SevenNet-l3i5 (machine-learned potential) run on CaBi2SnO6 (R-3) finished: average volume per atom = 15.6 Å3/atom
MACE-MPA-0 (machine-learned potential) run on Sn2Pb2Au (Ccc2, No. 37), biaxially strained by -1% in the (001) plane finished: average volume per atom = 28.0 Å3/atom
SevenNet-0 (machine-learned potential) run on Li3Y (Fm-3m, No. 225) finished: average volume per atom = 23.7 Å3/atom
DFT (LDA) run on ordered HgCl0.5I0.5 (I4mm, No. 107), +2% uniaxial deformation along [110] finished: average volume per atom = 29.6 Å3/atom
DFT-PBE run on PtAs2 (Pa-3) finished: average volume per atom = 18.7 Å3/atom; vs expt.: volume = 17.70 Å³/atom (diffraction)
SevenNet-0 (machine-learned potential) run on Al2YLaO6 (R32, No. 155), pressure: 8 GPa finished: average volume per atom = 10.4 Å3/atom
DFT-PBE run on Cu2NF (P-4m2) finished: average volume per atom = 12.1 Å3/atom
DFT (LDA) run on Al5AgMoW (P4/mmm, No. 123), biaxially strained by +1.2% in the (100) plane finished: average volume per atom = 15.1 Å3/atom
GFN1-xTB (tight binding) run on ordered NbS1.5Se0.5 (P3m1, No. 156) (remark: doubtful: it relaxed to a cell whose proportions differ from the given one's by over 8%) finished: average volume per atom = 16.5 Å3/atom
PET-OMat-S (machine-learned potential) run on AlB2N3 (P3m1, No. 156) finished: average volume per atom = 7.5 Å3/atom
DFT-PBEsol run on germanium dioxide (GeO2) (C2/c, No. 15) finished: average volume per atom = 15.7 Å3/atom; vs expt.: GeO2 (P42/mnm): volume = 9.21 Å³/atom (diffraction)
DFT-PBEsol run on SiO2 (Cc), -2.4% uniaxial strain along [010] finished: average volume per atom = 15.1 Å3/atom; vs expt.: unstrained SiO2 (Cc): volume = 14.74 Å³/atom (diffraction)
DFT-PBE run on CoFe5 (P-3m1, No. 164) finished: average volume per atom = 11.0 Å3/atom
CHGNet 0.3.0+D3(BJ) (machine-learned potential) run on ordered BaZr0.5Ti0.5O3 (P4/mmm, No. 123) finished: average volume per atom = 14.0 Å3/atom
DFT-PBE run on half-Heusler TiCoAs (F-43m) finished: average volume per atom = 14.7 Å3/atom
PET-OMat-S (machine-learned potential) run on pyrochlore La2Hf2O7 (Fd-3m) finished: average volume per atom = 14.3 Å3/atom
DFT-PBE run on Bi3Sr4 (I-43d, No. 220) finished: average volume per atom = 38.0 Å3/atom; vs expt.: volume = 36.81 Å³/atom (diffraction)
GFN1-xTB (tight binding) run on ReNb3S8 (R3m, No. 160) finished: average volume per atom = 15.5 Å3/atom
MACE-MPA-0 (machine-learned potential) run on trichromium silicide (Cr3Si) (Fm-3m, No. 225), biaxially strained by +2% in the (110) plane finished: average volume per atom = 11.6 Å3/atom; vs expt.: unstrained Cr3Si (Pm-3n): volume = 11.81 Å³/atom (diffraction)
MACE-MPA-0 (machine-learned potential) run on TiRuBi2O6 (R3, No. 146) finished: average volume per atom = 12.8 Å3/atom
PBE+SOC run on cubic BaSnO3 (Pm-3m), -0.5% uniaxial strain along [001] finished: average volume per atom = 14.6 Å3/atom; vs expt.: unstrained BaSnO3 (Pm-3m): volume = 13.87 Å³/atom (diffraction)
DFT-PBEsol run on NiCo3Ru3 (R3m, No. 160), +3% uniaxial deformation along [0001] finished: average volume per atom = 12.1 Å3/atom
MACE-MPA-0 (machine-learned potential) run on HgSrO2 (Pnma, No. 62) finished: average volume per atom = 16.5 Å3/atom; vs expt.: HgSrO2 (P3221): volume = 20.14 Å³/atom (diffraction)
DFT-PBEsol run on Al2RhFe (Fm-3m, No. 225) finished: average volume per atom = 12.4 Å3/atom
DFT-PBE run on HfTi3CN3 (R3m, No. 160), biaxially strained by +2% in the (0001) plane finished: average volume per atom = 10.6 Å3/atom
DFT (LDA) run on WGeSi (Cm, No. 8), +2% uniaxial deformation along [010] finished: average volume per atom = 14.1 Å3/atom
DFT-PBE run on NiPt2Fe (P4/mmm, No. 123) finished: average volume per atom = 13.8 Å3/atom
PET-OMat-S (machine-learned potential) run on VMo3N4 (P-3m1), +2% biaxial strain in the (0001) plane finished: average volume per atom = 10.0 Å3/atom
DFT-PBE run on WZn6O8 (Fm-3m, No. 225), pressure: 6 GPa finished: average volume per atom = 10.9 Å3/atom
rev-vdW-DF2 run on ordered W0.5Mo0.5S0.5Te1.5 (Imm2, No. 44), biaxially strained by -1% in the (010) plane finished: average volume per atom = 23.5 Å3/atom
EAM (force field) run on CoCuAl2 (P4/mmm), at 2 GPa finished: average volume per atom = 13.1 Å3/atom
MACE-MPA-0 (machine-learned potential) run on TiSnPb2O6 (P4/mmm, No. 123) finished: average volume per atom = 13.2 Å3/atom